Within r²SCAN, PtAg4Zn5 [P4/mmm] is found to have a bulk resistivity times mean free path along the axis where the product is largest of 10.2 ×10⁻¹⁶ Ω m².

ScAg2Ga [F-43m] was studied in r²SCAN, where its ratio of absorption cross-section to particle volume for a small sphere suspended in water at wavelengths of 400 to 700 nm equals 21 μm²/μm³ and its ratio of absorption cross-section to particle volume for a small sphere suspended in water at wavelengths of 700 to 1350 nm equals 5.2 μm²/μm³.

Na3PrCl6 [R3] was studied in HSE06 (remark: 4f levels left out), where its calculated E_gap equals 6.41 eV.

Within r²SCAN, Heusler Ru₂TaGa [Fm3̄m] is found to have a formation enthalpy of -0.66 eV atom⁻¹.

Within r²SCAN, the Mössbauer signal from 193Ir nuclei in double perovskite La₂CuIrO₆ [P1̄] is found to have an average isomer shift relative to Ir metal of -0.93 mm/s.

CuAu₆Al [I4/mmm] was studied in r²SCAN, where its ratio of absorption cross-section to particle volume for a small sphere suspended in water at wavelengths of 400 to 700 nm equals 27 μm²/μm³ and its ratio of absorption cross-section to particle volume for a small sphere suspended in water at wavelengths of 700 to 1350 nm equals 1.6 μm²/μm³.

Within HSE06, YAuGe [Imm2] is found to have a calculated E_gap of 0.00 eV. Experimentally, YAuGe (P63mc) has a band gap of 0 eV (a metal, no gap).

MgHf₂Ag [P4mm] was studied in r²SCAN, where its ħω_p equals 3.89 eV, its RMS Fermi velocity equals 6.17 ×10⁵ m/s, its resistivity–mean free path product (ρλ) equals 21.1 ×10⁻¹⁶ Ω m², its minimum plasma frequency equals 3.67 eV, its highest plasma frequency ωp in any direction equals 3.99 eV and its best-axis ρλ equals 20.5 ×10⁻¹⁶ Ω m².

MgGa₁₂Al₆ [R3̄m] was studied in r²SCAN, where its average net Bader charge per Mg atom equals 1.45 e, its average net Bader charge per Ga atom equals -0.59 e and its average net Bader charge per Al atom equals 0.95 e.

IrO₂H₅Cl₆ [C2/c] was studied in r2SCAN+rVV10, where its SOC-corrected cohesive energy equals 3.12 eV atom⁻¹.

Within r²SCAN, Y₁₃Mg₂ [P1̄] is found to have a C24 of 5.3 GPa, a C25 of 5.0 GPa, a C26 of -2.9 GPa, a C34 of -7.0 GPa, a C35 of 6.7 GPa and a C36 of 4.1 GPa.

Within r2SCAN+U, Mn₇BO₁₂ [I4₁/acd] is found to have a calculated E_gap of 0.00 eV.